monoclinic Bi₂Sb₄SeTe₈ (space group Cm) was studied in SevenNet-l3i5+D3(BJ) (machine-learned potential) (remark: without LO-TO splitting), where its highest zone-center phonon frequency equals 165 cm⁻¹.
Within PET-OMat-S (machine-learned potential), Sc6GaAlC2 (space group P4/mmm) (remark: without LO-TO splitting) is found to have a highest zone-center phonon frequency of 563 cm⁻¹.
Within MACE-MPA-0 (machine-learned potential), monoclinic N₄Nb₂WZr (space group Cm) (remark: without LO-TO splitting) is found to have a highest zone-center phonon frequency of 509 cm⁻¹.
zinc-blende InP (space group F-43m) (-4.5% biaxial strain in the (001) plane, other dimensions held) was studied in DFT (PBE) (remark: without LO-TO splitting), where its highest zone-center phonon frequency equals 325 cm⁻¹. As measured, InP (F-43m) has a highest zone-centre phonon of 304 cm⁻¹ (at room temperature, by Raman scattering, on a single crystal).
Within DFT (PBEsol), dhcp palladium (space group P6₃/mmc) (remark: without LO-TO splitting) is found to have a highest zone-center phonon frequency of 229 cm⁻¹.
Within PET-MAD-S 1.6 (machine-learned potential), tetragonal ordered CdSe₀.₈Te₀.₂ (space group I-4m2) (remark: without LO-TO splitting) is found to have a highest zone-center phonon frequency of 190 cm⁻¹.
rhombohedral KO₂Sc (space group R-3m) (uniaxial strain ∥ [1-100]: +3%, transverse dimensions constant) was studied in DFT-LDA (remark: without LO-TO splitting), where its highest zone-center phonon frequency equals 524 cm⁻¹.
Zn2SSe (space group P-4m2) (+0.8% biaxial strain in the (110) plane) was studied in DFT (PBE) (remark: without LO-TO splitting), where its highest zone-center phonon frequency equals 270 cm⁻¹.
tetragonal O₆Pb₂SnZr (space group P4mm) (cell parameters taken from Pb₂ZrTiO₆) was studied in DFT (PBEsol) (remark: without LO-TO splitting), where its highest zone-center phonon frequency equals 838 cm⁻¹.
rock-salt hafnium mononitride (space group Fm-3m) (external pressure of 5 GPa) was studied in DFT (PBE) (remark: without LO-TO splitting), where its highest zone-center phonon frequency equals 497 cm⁻¹.
alpha-nickel monosulfide (+3.6% (0001) biaxial strain) was studied in DFT (PBE) (remark: without LO-TO splitting), where its highest zone-center phonon frequency equals 258 cm⁻¹. Experimentally, unstrained NiS (R3m) has a highest zone-centre phonon of 370 cm⁻¹ (Raman).
Within DFT (PBE), rock-salt BaS (space group Fm-3m) (+1.5% biaxial strain in the (001) plane) (remark: without LO-TO splitting) is found to have a highest zone-center phonon frequency of 147 cm⁻¹. When unstrained BaS (Fm-3m) is measured, the highest zone-centre phonon is 150 cm⁻¹ (infrared reflection TO mode).
Within SevenNet-l3i5 (machine-learned potential), trigonal Be₂CCaS (space group P3m1) (+1.2% (0001) biaxial strain) (remark: without LO-TO splitting) is found to have a highest zone-center phonon frequency of 841 cm⁻¹.
rhombohedral AsGeOs₆ (space group R-3m) was studied in PET-OMat-S (machine-learned potential) (remark: without LO-TO splitting), where its highest zone-center phonon frequency equals 269 cm⁻¹.
Within PET-MAD-S 1.6+D3(BJ) (machine-learned potential), β-gallium(II) selenide (-1.5% (0001) biaxial strain) (remark: without LO-TO splitting) is found to have a highest zone-center phonon frequency of 311 cm⁻¹. When unstrained GaSe (hexagonal layered (beta), P63/mmc) is measured, the highest zone-centre phonon is 306.4 cm⁻¹ (single crystal, Raman scattering).
Within DFT (PBE), orthorhombic AsGaInSb (space group P222₁) (remark: without LO-TO splitting) is found to have a highest zone-center phonon frequency of 210 cm⁻¹.